KP2TeO8 (P-3)
functional: DFT (r2SCAN)
magnetic moment: 0.1 μB/atom

NiPt (Pmc21)
functional: DFT (r2SCAN)
magnetic moment: 0.6 μB/atom
measured: Ni0.5Pt0.5 (alloy, Fm-3m): saturation moment per atom 0.22 μB (average moment per atom)

V3Zn3Al (P63/m)
functional: DFT (r2SCAN)
magnetic moment: 0.0 μB/atom

CaBe2Ge2-type CeNi2As2
functional: DFT (r2SCAN)
magnetic moment: 0.0 μB/atom

Ca8Al3 (P-1)
functional: DFT (r2SCAN)
magnetic moment: 0.0 μB/atom

Mn5P4 (I4/m)
functional: DFT (r2SCAN)
magnetic moment: 0.0 μB/atom

ScHf3Mn8 (Cm)
functional: DFT (r2SCAN)
magnetic moment: 0.4 μB/atom

VNi4Ir (C2/m)
functional: DFT (r2SCAN)
magnetic moment: 0.1 μB/atom

Ni3Se4O10Cl2 (C2/m)
functional: r2SCAN+U
magnetic moment: 0.1 μB/atom

Ni2Pd5Au2 (P-1)
functional: DFT (r2SCAN)
magnetic moment: 0.3 μB/atom

Ba2CuTeO6 (I4/mmm)
functional: DFT (r2SCAN)
magnetic moment: 0.0 μB/atom

Y4Cu3O4S4 (I-42m)
functional: DFT (r2SCAN)
magnetic moment: 0.0 μB/atom